SbAlCl$_6$ (space group C2/m), -0.5% (010) biaxial strain; HSE06+D3; lattice constant a: 14.55 Å; lattice constant b: 11.63 Å; lattice constant c: 6.463 Å; density: 2.343 g/cm³; mean distance to the nearest neighbour: 2.206 Å; shortest distance from Sb to its first shell of neighbours: 2.317 Å
Ca$_3$Hg$_2$AsP$_3$ (space group Cm); LAK (remark: doubtful: it includes the strain energy of another functional's geometry); formation energy: -0.6 eV per atom
USbBi (space group P4/nmm), +2.4% biaxial strain in the (001) plane; PET-OMat-S (machine-learned potential); energy relative to the unstrained cell: 15.81 meV/atom; mean in-plane stress, positive in tension: 3.479 GPa
LaFe$_3$O$_4$ (space group Pm-3n), lattice fixed to that of LaAg$_3$O$_4$; HSEsol; calculated band gap: 0.0 eV
BaMgBiF (space group P4/nmm); PET-MAD-S 1.6 (machine-learned potential); volume: 27 Å³ per atom
ordered W$_{0.8}$Mo$_{0.2}$N (space group P-6m2), -0.5% (11-20) biaxial strain; r²SCAN; lattice constant a: 2.850 Å; lattice constant c: 14.39 Å; density: 14.72 g/cm³; mean distance to the nearest neighbour: 2.172 Å; shortest distance from N to its first shell of neighbours: 2.144 Å; longest distance from N to its first shell of neighbours: 2.227 Å
Sr$_2$Pt$_3$LiAs$_4$ (space group P-4m2); PET-OMAD-S (machine-learned potential); lowest optical phonon at the zone centre (negative if imaginary): 50.29 cm⁻¹
La$_2$NiSb (space group Pnma), +2% strain along the [001] axis, no transverse cell relaxation; GGA-PBEsol; density of states within about 0.4 eV of the Fermi level: 0.846 states/eV per atom; energy relative to the unstrained cell: 2.439 meV/atom; uniaxial stress, positive in tension: 1.419 GPa
ordered Mg$_{0.4}$Hg$_{0.6}$S (space group I-4m2); rSCAN; electron effective mass: 0.15 electron masses
Cd₄SeTeS₂ (space group Amm2), (100) biaxial strain, ε = -0.8%; LDA; volume: 27 Å³ per atom
Mo$_4$MnGaSe$_8$ (space group F-43m), -1% (111) biaxial strain; CHGNet 0.3.0 (machine-learned potential); volume: 20 Å³ per atom
SnGeS$_2$Se$_2$ (space group Cm), +2% (100) biaxial strain; r²SCAN; calculated band gap: 0.8 eV
hcp copper (space group P6$_3$/mmc); ADP (force field); volume: 12 Å³ per atom; vs expt.: Cu (Fm-3m): volume 11.81 Å³/atom (diffraction)
MnC₁₈N₅H₁₆O₄ (space group P1̄), uniaxial strain ε = +3% along [001]; r2SCAN+rVV10; volume: 10 Å³ per atom; vs expt.: unstrained MnC18N5H16O4 (P-1): volume 9.96 Å³/atom (296 K, diffraction)
Mn$_3$Pb (space group Pm-3m); LDA (remark: not the ground state); density of states within about 0.2 eV of the Fermi level: 1.322 states/eV per atom; mean Fermi velocity: 1.876 10⁵ m/s; spin polarisation near the Fermi level: 39.26 %; largest spin moment on one atom: 1.755 μB
BiOI (bismuth(III) oxyiodide), isolated sheet, strained +2.25% along both in-plane axes; r²SCAN; electron effective mass: 0.19 electron masses